Simulation summary

At the DFT-r2SCAN level, hexagonal Zr4SnC2Sb in P-6m2 shows a ΔEf of -0.9 eV per atom.
At the DFT-PBEsol level, tetragonal Sc4Ti4Si3Ge in I4mm shows a D(E) averaged from about 0.4 eV below to about 0.4 eV above EF of 0.916 states/eV per atom and an enthalpy of mixing ΔH_mix from the P4/nmm end members ScTiSi and ScTiGe of -0.140 meV atom⁻¹.
According to DFT-r2SCAN, the (0001) surface of rhombohedral Fe2Co2Al in R-3m (12.4 Å film) has a work function φ of 4.1 eV.
At the DFT-r2SCAN level, trigonal RbLiRuF6 in P312 shows a lattice parameter a of 5.266 angstrom, a length of lattice vector c of 6.125 angstrom, a mass per unit volume of 3.470 g/cm3, an average nearest-neighbor distance of 2.036 angstrom and a shortest interatomic distance of 1.929 angstrom.
According to r²SCAN+D3(BJ)-ATM, iridium replacing tin in orthorhombic Ca2SnO4 (calcium orthostannate) in Pbam (1 in 4) has a computed largest gap near EF of 1.334 eV and a computed E_LUMO − E_HOMO of 0.418 eV. Measurements on undoped Ca2SnO4 (Pbam) find a band gap of 5.05 eV.
According to DFT-HSE06, the (110) surface of tetragonal Mg5PdAg4 in P4/mmm (9.2 Å film) has a computed Eg of 0.0 eV.
According to DFT-PBEsol, a neutral vacant carbon site (next to 5 Nb and 1 Ta) in tetragonal TaNbC2 in P4/nmm (32-atom cell) has a D(E) averaged from about 0.4 eV below to about 0.4 eV above EF of 0.326 states/eV per atom.
At the DFT-PBEsol level, orthorhombic PbZn3SSe3 in Pmm2 shows a one-third of the trace of the high-frequency dielectric tensor of 8.049 and a static refractive index n(0) averaged over directions of 2.837.
According to MACE-MPA-0 (machine-learned potential), chromium replacing vanadium in cubic ZrV4Mo in F-43m (1 in 16) has a substitutional energy of 0.0 eV.
According to DFT-PBEsol, orthorhombic BaCa2Sn in Cmcm has a bulk modulus B0 of 23 GPa.
At the r²SCAN+rVV10 level, manganese replacing iron in hexagonal CoFe in P-6m2 (1 in 18) shows a D(E) averaged from about 0.4 eV below to about 0.4 eV above EF of 0.982 states/eV per atom, an electron spin polarization in an energy window around EF of -73.25 %, a net spin magnetisation per cell of 81.26 μ_B and a highest spin moment of any atom of 3.283 μ_B.
According to mBEEF, trigonal Hf2ZrC2N in P-3m1 has a D(E) averaged from about 0.4 eV below to about 0.4 eV above EF of 0.151 states/eV per atom.
At the HSEsol level, the (100) surface of tetragonal WFe2Ni in I-4m2 (7.2 Å film) shows a magnetic moment of 1.2 μB/atom.
At the OFR2 level, Al substituting for Si (next to 2 C) in SnSi3CGe3 in Pmm2 (8.33% Al) shows a D(E) averaged from about 0.4 eV below to about 0.4 eV above EF of 0.137 states/eV per atom.
According to mBEEF, the (100) surface of orthorhombic LaZn2GaAl in Imm2 (10.5 Å film) (remark: doubtful: it includes the strain energy of another functional's geometry) has a surface formation energy of 1.2 J m⁻².
At the DFT (LDA) level, a neutral Mo vacancy (site 3 of 4) in Mo4SSe5Te2 in P3m1 (36-atom cell) (remark: doubtful) shows a net spin magnetisation per cell of 0.400 μ_B and a highest spin moment of any atom of 0.062 μ_B.
At the DFT-PBEsol level, the (10-10) surface of rhombohedral AuSn2Sb in R-3m (7.3 Å film) (remark: doubtful) shows a D(E) averaged from about 0.2 eV below to about 0.2 eV above EF of 0.332 states/eV per atom.
At the DFT-r2SCAN level, vanadium replacing niobium in monoclinic NbAs2 (niobium diarsenide) in C2/m (1 in 16) shows a substitutional energy of 0.7 eV.
At the mBEEF level, cubic Te (tellurium) in Pm-3m shows a volume of 31 Å³ per atom. Measurements on Te (P3121) find a volume of 34.00 Å³/atom (diffraction).
At the PET-OMAD-S+D3(BJ) (machine-learned potential) level, orthorhombic Au2CuAgIn4Te8 in Amm2 shows a volume of 31 Å³ per atom.
At the HSE12s level, a two-dimensional structure of trigonal Fe2Te in P-3m1 (2 layers) shows a computed Eg of 0.0 eV.
At the DFT-HSE06 level, monoclinic Sr3LaPt8 in Cm shows a D(E) averaged from about 0.4 eV below to about 0.4 eV above EF of 0.514 states/eV per atom.
According to DFT-HSE06, a (101) film of CdO (about 10 Å thick, with Zn for the outermost Cd) has an ionization potential (IP) of 6.6 eV.
At the DFT-HSE06 level, trigonal Sr2CdO3 in P-3m1 shows a lattice parameter a of 3.557 angstrom, a length of lattice vector c of 8.513 angstrom, a mass per unit volume of 5.976 g/cm3, an average nearest-neighbor distance of 2.477 angstrom and a shortest interatomic distance of 2.426 angstrom.
At the DFT (LDA) level, the (11-20) surface of hexagonal InSn in P-6m2 (4.9 Å film) shows a computed Eg of 0.0 eV. Measurements on bulk InSn (phase not stated) find a band gap of 0 eV (a metal, no gap).
At the DFT-r2SCAN level, the (101) surface of tetragonal PdAgSn4 in P4/mmm (11.4 Å film) shows a surface formation energy of 0.5 J m⁻².
According to DFT-PBEsol, a neutral vacant lithium site in tetragonal LiCuAl2Se4 in I-42m (32-atom cell, from the pure elements) has a formation enthalpy of 2.4 eV.
According to DFT-r2SCAN, the (010) surface of orthorhombic Al2GaPAs2 in Imm2 (5.9 Å film) has an electron affinity (EA) of 4.8 eV.
At the PET-OMat-S (machine-learned potential) level, Sr4Cu2Al3 in C2/m shows a lowest optical-branch frequency at the BZ center (negative for an imaginary mode) of 57.31 1/cm.
According to r²SCAN+rVV10, the (110) surface of tetragonal IrCo2Ni2Al5 in P4mm (6.1 Å film) (remark: doubtful: it includes the strain energy of another functional's geometry) has a surface formation energy of 2.3 J m⁻².
At the HISS level, a two-dimensional structure of orthorhombic LaI3 (lanthanum iodide) in Cmcm (2 layers) shows a computed minimum direct band gap of 3.162 eV.
At the DFT-r2SCAN level, copper replacing nickel (5-fold site) in orthorhombic Y2CoNi3As4 in C222 (1 in 9) shows a D(E) averaged from about 0.4 eV below to about 0.4 eV above EF of 0.330 states/eV per atom, an electron spin polarization in an energy window around EF of 4.09 %, a net spin magnetisation per cell of 4.91 μ_B and a highest spin moment of any atom of 1.420 μ_B.